We ran r2SCAN on Pd$_{2}$MnSn [Fm$\bar{3}$m] and found that its mean atomic volume is 16.3 Å^3/atom. In the lab, it shows a volume of 16.25 Å³/atom (diffraction). When Ba$_{2}$La$_{2}$Se$_{5}$ [Cmcm] is calculated with DD-RSH-CAM with spin-orbit coupling, the computed E$_{g}$ is 2.53 eV. We ran r²SCAN+D4 on the (210) surface of GeSiSe$_{3}$ [P2$_{1}$/c] (remark: perhaps lowered by a distortion) and found that its γ$_{surf}$ is 0.20 J m⁻². We ran r²SCAN+U on CaMnTi2O6 [P42mc] and found that its mean atomic volume is 10.8 Å^3/atom. We ran Meep, on r²SCAN with the gap of HSE06 on KGd2CuSe4 [Cmcm] and found that its wire-grid extinction ratio (ER) at λ = 365 nm is 9.0 dB and its wire-grid polarizer transmittance at 365 nm is 82 %. When NdSCl [P2$_{1}$/c] is calculated with r²SCAN+rVV10, the modulus of elasticity in shear is 22 GPa and the elastic modulus (E) is 57 GPa. We ran PBEsol on Co$_{2}$GeAs [P2$_{1}$/c] and found that its modulus of elasticity in shear is 101 GPa and its elastic modulus (E) is 255 GPa. We ran r2SCAN on Sr3Cu4Zn4 [Immm] and found that its net spin moment is 0.00 μB per atom. We ran DD-r²SCANH with spin-orbit coupling on delafossite-type copper tantalum nitride and found that its E$_{g}$^dir − E$_{g}$ (DD-r2SCANH) is 0.26 eV. When Tl$_{4}$Nb$_{2}$O$_{7}$ [P$\bar{3}$m1] is calculated with HSE06, the computed E$_{g}$ (direct) is 3.72 eV and the computed band gap in the presence of spin-orbit coupling is 3.10 eV. When KVO3 [Pbcm] is calculated with r²SCAN+U, the net spin moment is 0.00 μB per atom. We ran HSEsol on Sr$_{2}$OTe [P4/nmm] and found that its net spin moment is 0.00 μB per atom. We ran r2SCAN on ScNiGa$_{3}$ [Pnma] and found that its formation energy is -0.55 eV per atom. When Ba8Ti3Nb4O24 [P3m1] is calculated with r²SCANh (remark: without LO-TO splitting), the maximum zone-center phonon frequency (no LO-TO splitting) is 877 cm-1. We ran r²SCAN+rVV10 on RhGeTe [Pbca] and found that its formation energy is -0.54 eV per atom. We ran HSE06 on AgZnInSe$_{3}$ [Cm] and found that its computed E$_{g}$ (direct) is 0.92 eV and its computed band gap in the presence of spin-orbit coupling is 0.90 eV.